Computed values

Q: What does PET-OMAD-S (machine-learned potential) give for S4 Ta1 W1 [Cm] (remark: doubtful: it includes the strain energy of another functional's geometry)?
A: The formation enthalpy is -1.02 eV/atom.

Q: What does optB86b-vdW give for a neutral Ga-on-Al antisite (Ga<sub>Al</sub>) in Al1 Ga2 N3 [Imm2] (30-atom supercell, referenced to the pure elements) (remark: doubtful: it includes the strain energy of another functional's geometry)?
A: The defect formation enthalpy ΔH<sub>f</sub> is 1.96 eV.

Q: What does GGA-PBE give for Ba1 Pb1 S2 [R-3m] (remark: doubtful)?
A: The hole effective mass (harmonic mean over directions) is 0.367 m0.

Q: What does GGA-PBEsol give for Al3 B1 P4 [P-43m]?
A: The volume is 18.0 Å³ per atom.

Task: estimate the GGA-PBE result for a 2D sheet of Ge2 S5 Sc2.
Answer: calculated largest energy gap near the Fermi level 0.921 eV and calculated E<sub>LUMO</sub> − E<sub>HOMO</sub> 0.921 eV

Q: What does GGA-PBEsol give for Ga1 In1 Sc2 Zr2 [P-6m2] (remark: doubtful: it includes the strain energy of another functional's geometry)?
A: The formation enthalpy is -0.32 eV/atom.

Task: estimate the GGA-PBEsol result for post-perovskite calcium iridate (remark: doubtful).
Answer: maximum local spin moment 0.177 μ_B

Q: What does rev-vdW-DF2 give for a 2D sheet of ordered In<sub>0.5</sub>Ga<sub>0.5</sub>S [R3m] (layer count 1)?
A: The cleavage energy E<sub>cl</sub> is 0.27 J m-2.

Task: estimate the B3LYP result for NaLi3H4 [Pm-3m].
Answer: calculated E<sub>gap</sub> 5.27 eV

Task: estimate the GGA-PBEsol result for Si3CSn2 [Imm2].
Answer: lattice parameter a 3.727 Å, b-axis length 11.79 Å, length of lattice vector c 5.492 Å, theoretical density 4.594 g/cc, ⟨d<sub>NN</sub>⟩ 2.205 Å and shortest interatomic distance 2.067 Å

Q: What does PBE0 give for a neutral vacant Te site (Va<sub>Te</sub>) in ordered HgTe<sub>0.25</sub>S<sub>0.75</sub> [P-43m] (32-atom host supercell)?
A: The calculated largest energy gap near the Fermi level is 1.765 eV and the calculated E<sub>LUMO</sub> − E<sub>HOMO</sub> is 1.765 eV.

Task: estimate the GGA-PBEsol result for the (10-10) surface of YPtGa [P-62m] (12.6 Å film).
Answer: calculated E<sub>gap</sub> 0.00 eV

Q: What does r²SCAN give for a sheet of As2SeS2?
A: The electron affinity is 3.68 eV.

Q: What does SevenNet-0+D3(BJ) (machine-learned potential) give for a neutral Se vacancy (6-fold site) in a sheet of Sc2Se2Te (35-atom cell, from the pure elements)?
A: The defect formation enthalpy ΔH<sub>f</sub> is 4.11 eV.

Task: estimate the r²SCAN result for ordered In<sub>0.5</sub>Al<sub>0.5</sub>Sb [R3m].
Answer: lattice parameter a 4.501 Å and length of lattice vector c 22.07 Å

Task: estimate the PET-OMAD-S (machine-learned potential) result for the (111) face of Ru3 Ta1 [Pm-3m] (6.7 Å thick film).
Answer: specific surface energy 2.59 J m-2

Q: What does PET-OMat-S (machine-learned potential) give for the (100) surface of Mn2HgS3 [Imm2] (6.1 Å film)?
A: The specific surface energy is 0.39 J m-2.

Task: estimate the GGA-PBEsol result for zinc-blende aluminum phosphide.
Answer: total (electronic + ionic) dielectric constant 10.5
In the lab, it shows a static permittivity of 9.8 (300 K).

Task: estimate the LDA result for ordered W<sub>0.5</sub>Mo<sub>0.5</sub>S<sub>2</sub> [Pmmn].
Answer: calculated minimum vertical band gap 1.392 eV
When W0.5Mo0.5S2 (alloy, P63/mmc) is measured, the smallest direct gap is 1.85 eV (photoluminescence).

Task: estimate the GGA-PBEsol result for the (010) face of ordered Hf<sub>0.5</sub>Zr<sub>0.5</sub>S<sub>2</sub> [P2<sub>1</sub>/c] (6.3 Å thick film).
Answer: ionisation energy 6.75 eV

Task: estimate the WC result for wurtzite aluminum arsenide (remark: doubtful: it includes the strain energy of another functional's geometry).
Answer: formation enthalpy -0.47 eV/atom
In experiments on AlAs (cubic, F-43m), the formation enthalpy is -116.3 kJ/mol (298 K).

Q: What does GGA-PBE give for the (11-20) face of C2 Si1 Ti1 [P3m1] (6.4 Å thick film)?
A: The specific surface energy is 1.93 J m-2.

Q: What does HSE06@PBE give for a (110) surface slab of indium antimonide (~9 Å thick, outermost Sb replaced by Bi)?
A: The ionisation energy is 4.42 eV.

Q: What does MACE-MPA-0 (machine-learned potential) give for the (001) surface of Co2C [Pnnm] (5.7 Å film)?
A: The specific surface energy is 2.37 J m-2.